Simulation summary

Formula & Space group & System & Theory & Volume per atom [Å³ per atom] & experiment \\
\hline
Ta5W4Mo & P4/mmm & -1.5% uniaxial strain along [110] & PET-MAD-S 1.6 (machine-learned potential) & 16.8 & - \\
As2 Se3 & C2/m, No. 12 & - & PET-OMAD-S+D3(BJ) (machine-learned potential) & 21.3 & volume = 23.13 Å³/atom (diffraction) \\
Al4 As1 Ga1 Sb4 & Cm, No. 8 & - & MACE-MPA-0 (machine-learned potential) & 28.4 & - \\
intermetallic Pd5Cu & P-6m2, No. 187 & - & HSE06 & 14.5 & - \\
Cd3SbBr3 & Pm-3m & - & PET-OMat-S (machine-learned potential) & 29.9 & - \\
Al2TaNbO8 (aluminum tantalum niobium oxide) & P-1, No. 2 & - & MACE-MPA-0 (machine-learned potential) & 10.4 & - \\
intermetallic Ni6Al5Sn & Cmmm, No. 65 & - & r2SCAN & 12.3 & - \\
Sc3Mn2PtGe3 (scandium manganese platinum germanide) & Amm2, No. 38 & (010)-layered antiferromagnetic order & PBEsol & 16.1 & - \\
rutile TiO2 & P42/mnm & - & MS1 & 10.6 & volume = 10.39 Å³/atom (diffraction) \\
KNaNb2S6 (potassium sodium niobium sulfide) & Cm, No. 8 & - & GAM & 25.0 & - \\
Li2Cu2O3 (lithium copper oxide) & I4_1/amd, No. 141 & - & r2SCAN & 11.7 & - \\
F3 K3 O3 Te1 & R3, No. 146 & under biaxial strain of +3% in the (0001) plane & PBEsol & 17.6 & - \\